{"formula": "cubic Mo₃Ta₅", "sg": "Im3̄m", "xc": "MACE-MPA-0 (machine-learned potential)", "remark": "without LO-TO splitting", "top optical phonon [cm⁻¹]": 197}
{"formula": "rhombohedral HfZnO₃", "sg": "R3̄", "xc": "SevenNet-0 (machine-learned potential)", "remark": "without LO-TO splitting", "top optical phonon [cm⁻¹]": 634}
{"formula": "4H hexagonal Ag", "case": "+2% biaxial strain in the (0001) plane", "xc": "hybrid DFT (HSE06)", "remark": "without LO-TO splitting", "top optical phonon [cm⁻¹]": 152}
{"formula": "tetragonal InCu₃Mg₄", "sg": "P4/mmm", "xc": "DFT-PBEsol", "remark": "without LO-TO splitting", "top optical phonon [cm⁻¹]": 289}
{"formula": "cubic InPdPtSc", "sg": "F4̄3m", "xc": "DFT (r2SCAN)", "remark": "without LO-TO splitting", "top optical phonon [cm⁻¹]": 216}
{"formula": "MnNi2Zn4", "sg": "R-3m", "xc": "DFT-PBEsol", "remark": "without LO-TO splitting", "top optical phonon [cm⁻¹]": 265}
{"formula": "tetragonal ZnCuIr₂", "sg": "P4mm", "xc": "DFT (r2SCAN)", "remark": "without LO-TO splitting", "top optical phonon [cm⁻¹]": 224}
{"formula": "tetragonal CuAuPd₂", "sg": "P4/mmm", "xc": "DFT-PBEsol", "remark": "without LO-TO splitting", "top optical phonon [cm⁻¹]": 220}
{"formula": "double perovskite TaLa₂NaO₆", "case": "+2.25% shear strain between [010] and [100]", "xc": "DFT (r2SCAN)", "remark": "without LO-TO splitting", "top optical phonon [cm⁻¹]": 738}
{"formula": "L12 SnPt₃", "sg": "Pm3̄m", "case": "-1% biaxial strain in the (001) plane", "xc": "DFT-PBEsol", "remark": "without LO-TO splitting", "top optical phonon [cm⁻¹]": 182}
{"formula": "tetragonal Ag₂BeGeS₄", "sg": "I4̄", "case": "+1.12% shear strain between [110] and [001]", "xc": "DFT (r2SCAN)", "remark": "without LO-TO splitting", "top optical phonon [cm⁻¹]": 513}
{"formula": "orthorhombic Sn₄Cu", "sg": "Ccce", "xc": "PET-MAD-S 1.6 (machine-learned potential)", "remark": "doubtful; without LO-TO splitting", "top optical phonon [cm⁻¹]": 158}
{"formula": "rhombohedral HgCd₆Se₃Te₄", "sg": "R3m", "xc": "MACE-MPA-0 (machine-learned potential)", "remark": "without LO-TO splitting", "top optical phonon [cm⁻¹]": 172}
{"formula": "tetragonal CuPtMg₂", "sg": "P4/mmm", "xc": "hybrid DFT (HSE06)", "remark": "without LO-TO splitting", "top optical phonon [cm⁻¹]": 303}
{"formula": "tetragonal InAuRa₂O₄", "sg": "P4/mmm", "case": "-0.75% biaxial strain in the (110) plane", "xc": "hybrid DFT (HSE06)", "remark": "without LO-TO splitting", "top optical phonon [cm⁻¹]": 662}
{"formula": "tetragonal Ga₄Ta₂Zr", "sg": "I4/mmm", "xc": "MACE-MPA-0 (machine-learned potential)", "remark": "without LO-TO splitting", "top optical phonon [cm⁻¹]": 227}
{"formula": "cubic AuSr₂As", "sg": "Fm3̄m", "xc": "DFT-PBEsol", "remark": "without LO-TO splitting", "top optical phonon [cm⁻¹]": 128}
{"formula": "orthorhombic WMoGe₄", "sg": "Cmmm", "case": "at 9 GPa", "xc": "hybrid DFT (HSE06)", "remark": "without LO-TO splitting", "top optical phonon [cm⁻¹]": 297}
{"formula": "orthorhombic AgLuSrSe₃", "sg": "Cmcm", "xc": "DFT (r2SCAN)", "remark": "without LO-TO splitting", "top optical phonon [cm⁻¹]": 188}
{"formula": "monoclinic HfSc₂MgN₄", "sg": "P2/m", "case": "+3% uniaxial strain along [100]", "xc": "PET-OMAD-S (machine-learned potential)", "remark": "without LO-TO splitting", "top optical phonon [cm⁻¹]": 670}
{"formula": "Ta5Ru", "sg": "C2/m", "xc": "hybrid DFT (HSE06)", "remark": "without LO-TO splitting", "top optical phonon [cm⁻¹]": 210}
{"formula": "Cs2RbRhF6", "sg": "R-3", "xc": "DFT (r2SCAN)", "remark": "doubtful; without LO-TO splitting", "top optical phonon [cm⁻¹]": 541}
{"formula": "rock salt HfC", "case": "+3% biaxial strain in the (111) plane, other dimensions held", "xc": "DFT (r2SCAN)", "remark": "without LO-TO splitting", "top optical phonon [cm⁻¹]": 368}
{"formula": "tetragonal LiBSe₂", "sg": "I4̄2d", "case": "at 3 GPa", "xc": "DFT (r2SCAN)", "remark": "without LO-TO splitting", "top optical phonon [cm⁻¹]": 630}
{"formula": "rhombohedral InNi₂Ba₂", "sg": "R3̄m", "xc": "DFT-PBEsol", "remark": "without LO-TO splitting", "top optical phonon [cm⁻¹]": 217}
{"formula": "tetragonal GeSi₃", "sg": "I4̄2d", "case": "+1.5% uniaxial strain along [100]", "xc": "DFT (r2SCAN)", "remark": "without LO-TO splitting", "top optical phonon [cm⁻¹]": 496, "experiment": "Si0.75Ge0.25 (diamond-type random alloy, Fd-3m): highest zone-centre phonon 502 cm⁻¹ (film, 300 K, Raman scattering)"}
{"formula": "monoclinic Pb₂ZrSrO₇", "sg": "C2", "xc": "DFT-PBEsol", "remark": "without LO-TO splitting", "top optical phonon [cm⁻¹]": 681}
{"formula": "monoclinic Y₂C₃N₆", "sg": "C2/m", "case": "-4.5% biaxial strain in the (001) plane, other dimensions held", "xc": "PET-OMAD-S (machine-learned potential)", "remark": "without LO-TO splitting", "top optical phonon [cm⁻¹]": 2152}
{"formula": "cubic Rb₃TeF", "sg": "Pm3̄m", "case": "+3% biaxial strain in the (001) plane", "xc": "DFT-PBEsol", "remark": "without LO-TO splitting", "top optical phonon [cm⁻¹]": 207}
{"formula": "tetragonal AlRhCaSi₂", "sg": "I4̄m2", "xc": "DFT-PBEsol", "remark": "without LO-TO splitting", "top optical phonon [cm⁻¹]": 428}
{"formula": "cubic TaTlBa₂O₆", "sg": "Fm3̄m", "case": "-1.6% uniaxial strain along [001]", "xc": "DFT (r2SCAN)", "remark": "without LO-TO splitting", "top optical phonon [cm⁻¹]": 816}
{"formula": "Zr2N2Te", "sg": "P63/mmc", "case": "-2% biaxial strain in the (0001) plane", "xc": "PET-MAD-S 1.6 (machine-learned potential)", "remark": "without LO-TO splitting", "top optical phonon [cm⁻¹]": 571}